| compound | symmetry | system | expt. | method | remark | result |
|---|---|---|---|---|---|---|
| CuRb2Po2 | Ibam, orthorhombic | - | - | N12 | doubtful: it includes the strain energy of another functional's geometry | formation energy from the elements -0.38 eV per atom |
| TiMoZrS3Se3 | R3 | - | - | TASK | - | net magnetization 0.22 μB per atom |
| hexagonal NbSi2 | - | - | formation enthalpy -32.1 kcal/mol (298 K) | r²SCAN+rVV10 | - | formation energy from the elements -0.56 eV per atom |
| Cs3TeO4F | I4/mcm | - | - | GGA-PBEsol | - | bulk modulus 23 GPa |
| calcium vanadium oxide (Ca3V2O8) | C2/m, monoclinic | - | Ca3V2O8 (R3c): band gap 3.55 eV (powder, UV-vis diffuse reflectance) | HSE | - | theoretical minimum direct band gap 5.303 eV |
| palladium copper germanide (Pd4Cu3Ge) | I4/mmm, tetragonal | under biaxial strain of +2.4% in the (001) plane | - | GGA-PBEsol | - | average volume per atom 13.6 Å³ per atom |
| Al2PdIr2FeTi2 | P-4m2, tetragonal | - | - | PET-OMat-S (machine-learned potential) | - | polycrystalline shear modulus in the Voigt-Reuss-Hill approximation 58.61 GPa; E_VRH 160.0 GPa; second-order elastic constant C11 289.4 GPa; second-order elastic constant C12 106.9 GPa; second-order elastic constant C13 192.5 GPa; second-order elastic constant C33 220.6 GPa |
| alpha-AgGaO2 | - | - | - | SevenNet-l3i5 (machine-learned potential) | - | formation energy from the elements -1.24 eV per atom |
| Pd2CuSn | P4/mmm | at 2 GPa | - | r²SCAN | - | volume change -1.228 % |
| Pt3AgGa2 intermetallic | P4/mmm, tetragonal | - | - | GGA-PBEsol | - | formation energy from the elements -0.43 eV per atom |
| yttrium indium nitride (Y3InN2) | P6_3/mmc, hexagonal | at 16 GPa | - | TM | - | electronic density of states near the Fermi level (within about 0.4 eV) 0.386 states/eV per atom |
| BiPSe3 | P21/m | - | - | PBEsol+D3(BJ) | - | theoretical minimum direct band gap 0.557 eV |
| magnesium mercury telluride (MgHg2Te3) | Cmc2_1, orthorhombic | - | - | GGA-PBEsol | - | theoretical bandgap energy 0.31 eV |
| AgIn5 intermetallic | P4/mmm, tetragonal | - | - | PET-OMAD-S (machine-learned potential) | - | average volume per atom 23.6 Å³ per atom |
| MoCo5Pt6 intermetallic | Immm, orthorhombic | at 2 GPa | - | GGA-PBEsol | - | electronic density of states near the Fermi level (within about 0.4 eV) 1.140 states/eV per atom; degree of spin polarisation around E_F -52.27 %; max. atomic spin moment m_s 1.838 μB |
| BaPdGa6 intermetallic | P4/mmm, tetragonal | - | - | optB88-vdW | doubtful | electronic density of states near the Fermi level (within about 0.2 eV) 0.366 states/eV per atom |
| Ta2Pd intermetallic | I4/mcm, tetragonal | - | - | EAM (force field) | - | bulk modulus 224 GPa |
| AgKC2N2 | R-3m, rhombohedral | [1-100] axis strained uniaxially by -3% | - | DD-RSH-CAM | - | theoretical bandgap energy 7.04 eV |
| cesium manganese fluoride (Cs2MnF5) | P4/mmm, tetragonal | under biaxial strain of +0.5% in the (001) plane | - | LDA | not the ground state | average volume per atom 19.7 Å³ per atom |
| LuHBrI | P-3m1 | - | - | PET-MAD-S 1.6+D3(BJ) (machine-learned potential) | - | lowest zone-centre optic mode frequency (negative when imaginary) 17.48 1/cm |
| magnesium lanthanum iron oxide (MgLa2FeO6) | C2/m, monoclinic | - | - | r²SCAN | doubtful: the run may have ended in a false, metastable or unconverged electronic or spin state | electronic density of states near the Fermi level (within about 0.2 eV) 0.418 states/eV per atom; degree of spin polarisation around E_F -100 % |
| zirconium tungsten carbide (ZrW2C2) | Immm, orthorhombic | - | - | rev-vdW-DF2 | - | theoretical bandgap energy 0.00 eV |
| TaTiCoIn intermetallic | P4mm, tetragonal | lattice parameters set to HfTiCoIn values | - | PBEsol+DMFT | - | largest long-lived d-shell local moment in the paramagnetic state 0.614 μB; maximum equal-time d-shell moment 1.661 μB; quasiparticle mass renormalization 1.664 |
| titanium nickel silicide (TiNi2Si6) | P-3m1, trigonal | (0001) biaxial strain, ε_∥ = -3%, ε_⊥ = 0 | - | r²SCAN+rVV10 | - | electronic density of states near the Fermi level (within about 0.2 eV) 0.322 states/eV per atom |
| MgWCo4Ga2 intermetallic | P4/mmm, tetragonal | - | - | r²SCAN | doubtful: two programs disagree under PBEsol | index of refraction at 589 nm 4.351; extinction coefficient κ (λ = 589 nm) 2.546 |
| Fe5B2Si | I4/mcm, tetragonal | at 6 GPa | Fe5B2Si (I4/mcm): net moment 1.13 μB/atom (at 5 K, from the magnetisation in 5 T, on a polycrystal) | r²SCAN | - | net magnetization 1.31 μB per atom |
| C20H8S2 | P2_1/c, monoclinic | at 6 GPa | - | r²SCAN+D3(BJ) | doubtful | harmonic mean of the directional hole effective masses 9.279 m0 |
| C3H3BrN2S3 | P2_1/m, monoclinic | - | - | r²SCAN+rVV10 | - | average volume per atom 16.0 Å³ per atom |
| RhAgIr6 intermetallic | P4/mmm, tetragonal | - | - | GGA-PBEsol | - | formation energy from the elements 0.22 eV per atom |
| Ti2Mn2Ir2GaAl | P-4m2 | - | - | GGA-PBEsol | - | second-order elastic constant C44 129.9 GPa; Poisson's ratio (Hill) 0.294; longitudinal wave velocity of the polycrystalline aggregate 5.837 km s⁻¹; polycrystalline transverse sound velocity 3.154 km s⁻¹; Debye characteristic temperature from elastic data 442.8 K |
| Mn14CrCo intermetallic | P4/mmm, tetragonal | - | - | MEAM (force field) | - | average volume per atom 12.4 Å³ per atom |
| rubidium nickel chloride (Rb2NiCl5) | I4mm, tetragonal | - | - | GGA-PBEsol | - | Debye characteristic temperature from elastic data 163.5 K |